First-principles data

| Compound | Space group | Case | experimental value | Functional | Remark | Result |
|---|---|---|---|---|---|---|
| Ni<sub>6</sub>TiHf<sub>4</sub>Mg | Imm2, #44 | -1% biaxial strain in the (001) plane | - | PBEsol | - | volume 14.8 Å³/atom |
| WCoSr<sub>2</sub>O<sub>6</sub> | Fm-3m, #225 | - | - | r²SCAN | - | formation energy -2.62 eV/atom |
| Ca2ReO4 | I4/mmm | on the lattice of Ca2MnO4 | - | LDA | - | density of states within about 0.2 eV of the Fermi level 0.226 states/eV per atom |
| FeZn5 | Cmmm | on the lattice of FeNi5 | - | PBEsol | - | density of states within about 0.2 eV of the Fermi level 0.370 states/eV per atom; spin polarisation near the Fermi level -26.84 %; largest spin moment on one atom 1.422 μB |
| CuCoIrTa | F-43m, #216 | - | - | r²SCAN | - | elastic constant C44 130.9 GPa; Poisson's ratio (Hill average) 0.387 |
| C<sub>14</sub>H<sub>10</sub>Cl<sub>4</sub>FeO<sub>2</sub>S<sub>7</sub> | P-1, #2 | - | - | HISS | - | net magnetic moment 0.13 μB/atom |
| MgAl2SiO6 | R-3 | - | - | MACE-MPA-0 (machine-learned potential) | - | bulk modulus 199 GPa |
| Bi6Se4S2Te3 | P-1 | - | - | r2SCAN+D3(BJ) | - | hole mass (harmonic mean over directions) 0.441 m_e; energy relative to the Cm order 0.177 meV/atom |
| Cu<sub>2</sub>Y<sub>2</sub>Li | P4/mbm, #127 | at 2 GPa | - | HSE06 | - | volume 21.1 Å³/atom |
| Nb2Co | P-3m1 | -2% biaxial strain in the (0001) plane | - | PBEsol | - | volume 14.8 Å³/atom |
| KAsS<sub>3</sub> | Immm, #71 | - | - | mBEEF | doubtful | hole mass (harmonic mean over directions) 1.196 m_e |
| Zr2TiV6Mn3 | Immm | -1% uniaxial strain along [001] | - | PBEsol | - | volume 13.7 Å³/atom |
| InSbF6 | C2/m | +3% uniaxial strain along [100], other dimensions held | - | PBEsol | doubtful | mean electron effective mass 0.52 m_e |
| InAuAgBa<sub>2</sub> | Imm2, #44 | -1.2% uniaxial strain along [010] | - | r²SCAN | - | volume 31.0 Å³/atom |
| Ca<sub>4</sub>Mg<sub>2</sub>As<sub>2</sub>BiSb | Cm, #8 | -0.5% uniaxial strain along [001] | - | SevenNet-0 (machine-learned potential) | - | energy relative to the unstrained cell 0.086 meV/atom; uniaxial stress, positive in tension -0.201 GPa |
| NiFeF<sub>6</sub> | R-3, #148 | - | - | PBEsol | doubtful: the cells may be in different spin or electronic states, so their differences needn't come from the stated change | net magnetic moment 0.75 μB/atom |
| Sr2CaBr6 | C2/m | -1.5% uniaxial strain along [001] | - | r2SCAN+D3(BJ) | - | energy relative to the unstrained cell 0.890 meV/atom; uniaxial stress, positive in tension -0.514 GPa |
| ZrN | P63/mmc | - | ZrN (Fm-3m): volume = 11.99 Å³/atom (diffraction) | PET-OMat-S (machine-learned potential) | - | volume 12.4 Å³/atom |
| Ca<sub>3</sub>BaGe<sub>4</sub>O<sub>12</sub> | Pm, #6 | -2.4% biaxial strain in the (100) plane | - | LC-ωPBE | - | calculated smallest direct gap 8.995 eV |
| Mn9Cd3CN2 | P-3m1 | - | - | SevenNet-0 (machine-learned potential) | - | bulk modulus 116 GPa |
| monoclinic Rb3KMg2Pb2 intermetallic | Pm | - | - | HSE06 | doubtful: the gap is so narrow that the bands may be crossed or inverted | calculated smallest direct gap 0.390 eV |
| Al<sub>3</sub>InS<sub>4</sub> | P6<sub>3</sub>mc, #186 | +2% biaxial strain in the (0001) plane | - | r2SCAN+D3(BJ) | - | energy relative to the unstrained cell 7.311 meV/atom; mean in-plane stress, positive in tension 2.550 GPa |
| Sn<sub>2</sub>Ge<sub>3</sub>Se<sub>2</sub>Te<sub>3</sub> | R-3m, #166 | - | - | PET-OMat-S (machine-learned potential) | - | elastic constant C44 42.88 GPa; Poisson's ratio (Hill average) 0.259; longitudinal speed of sound in a polycrystal 3.656 km/s; transverse speed of sound in a polycrystal 2.086 km/s; elastic Debye temperature 228.9 K |
| CdPd<sub>7</sub> | Fm-3m, #225 | - | - | HSE06 | - | formation energy -0.20 eV/atom |
| CuNbS3 | R-3 | - | - | HSE06 | - | calculated band gap 0.85 eV |
| SnW2O8 | P-3m1 | - | - | r2SCAN+D3(BJ) | - | lattice constant a 5.826 Å; lattice constant c 5.828 Å; density 5.956 g/cm³; mean distance to the nearest neighbour 1.795 Å |
| Zn<sub>3</sub>Pt<sub>2</sub>Ce | P6/mmm, #191 | - | - | PBEsol | - | spin polarisation near the Fermi level 50.23 % |
| Zr3TiAs4 | P3m1 | - | - | r²SCAN | - | formation energy -1.27 eV/atom |
| Cr<sub>3</sub>V<sub>2</sub> | I4/mmm, #139 | -2% biaxial strain in the (001) plane | - | PET-OMat-S (machine-learned potential) | - | energy relative to the unstrained cell 13.27 meV/atom; mean in-plane stress, positive in tension -9.025 GPa |
| Cd<sub>3</sub>BeS<sub>2</sub>Se<sub>2</sub> | R3m, #160 | - | - | PET-MAD-S 1.6+D3(BJ) (machine-learned potential) | - | elastic constant C44 15.57 GPa; Poisson's ratio (Hill average) 0.362; longitudinal speed of sound in a polycrystal 4.117 km/s; transverse speed of sound in a polycrystal 1.916 km/s; elastic Debye temperature 223.7 K |
| LaC2 | C2/m | - | - | PBEsol | - | mean distance from the La site to its 9 nearest neighbours 2.774 Å |
| Ta<sub>3</sub>Ti<sub>2</sub>Si<sub>4</sub> | P2<sub>1</sub>/c, #14 | - | - | r2SCAN+SOC | - | density of states within about 0.4 eV of the Fermi level 0.406 states/eV per atom |